Calculated properties

tetragonal OS3Si2Zr3 (space group P4/nmm, no. 129) by GGA-PBE -> volume 16.1 Å³ per atom
NaTl-type lithium aluminide by GGA-PBE -> volume 16.1 Å³ per atom
orthorhombic CuHfNaSe3 (space group Pnma, no. 62) by r2SCAN+rVV10 -> volume 21.7 Å³ per atom [measured: volume 22.00 Å³/atom (diffraction)]
monoclinic AgInMnTe3 (space group Cm, no. 8) by r²SCAN -> volume 33.2 Å³ per atom
half-Heusler MgPtSb by r²SCAN -> volume 20.8 Å³ per atom
monoclinic Ge4Rh3Sc4 (space group C2/m, no. 12) by r²SCAN -> volume 17.0 Å³ per atom
hexagonal EuMoN2 (space group P63/mmc, no. 194) by GGA-PBE -> volume 12.2 Å³ per atom
orthorhombic HPZn (space group Pmn21, no. 31) by r²SCAN -> volume 17.9 Å³ per atom
orthorhombic EuLiSb (space group Pnma, no. 62) by r²SCAN -> volume 26.1 Å³ per atom
NaCu2TaSe4 (space group I-42m) by vdW-DF-cx -> volume 22.9 Å³ per atom
Cs2Al2S3I2 (space group P-43m) by GGA-PBE -> volume 45.1 Å³ per atom
rhombohedral Cr2NbS6Sc (space group R-3, no. 148) by r2SCAN+rVV10 -> volume 19.2 Å³ per atom
orthorhombic CuIO2Rb3 (space group Fmmm, no. 69) by r2SCAN+rVV10 -> volume 26.5 Å³ per atom
tetragonal Bi2ClO4Tm (space group P4/mmm, no. 123) by r2SCAN+rVV10 -> volume 16.2 Å³ per atom [measured: volume 16.29 Å³/atom (diffraction)]
orthorhombic IrOsRu2 (space group Pmm2, no. 25) by r²SCAN -> volume 13.8 Å³ per atom
cubic Ga2MgRu (space group Fm-3m, no. 225), spin-restricted by r²SCAN -> volume 14.8 Å³ per atom
Co5NbO8 (space group R-3m) by r²SCAN -> volume 10.7 Å³ per atom
cubic GdPd3 (space group Pm-3m, no. 221) by GGA-PBE -> volume 17.9 Å³ per atom [measured: volume 16.98 Å³/atom (diffraction)]
BiZnO2Cl (space group P4mm) by r2SCAN+rVV10 -> volume 17.6 Å³ per atom
cubic Ba2CrO6U (space group Fm-3m, no. 225) by r2SCAN+U -> volume 14.4 Å³ per atom
BiReO4 (space group Cmcm) by r2SCAN+rVV10 -> volume 13.1 Å³ per atom [measured: volume 13.20 Å³/atom (diffraction)]
rhombohedral Bi6PbTe10 (space group R-3m, no. 166) by r2SCAN+rVV10 -> volume 34.9 Å³ per atom [measured: volume 33.75 Å³/atom (diffraction)]
MnCo2H3 (space group Pmmm) by r²SCAN -> volume 6.7 Å³ per atom
Y2WO6 (space group P2/c) by r2SCANh -> volume 12.4 Å³ per atom [measured: Y2WO6 (P212121): volume 12.98 Å³/atom (diffraction)]